First-principles data

Compound & Symmetry & System & Functional & Volume [Å³/atom] & experimental value \\
\hline
GaNiSe$_2$ & #38 & - & MACE-MPA-0 (machine-learned potential) & 21.3 & - \\
C$_{22}$H$_{10}$Cl$_4$N$_2$ & #2 & pressurized to 4 GPa & PET-MAD-S 1.6+D3(BJ) (machine-learned potential) & 10.3 & C22H10Cl4N2 (P-1) at ambient pressure: volume = 12.57 Å³/atom (174 K, diffraction) \\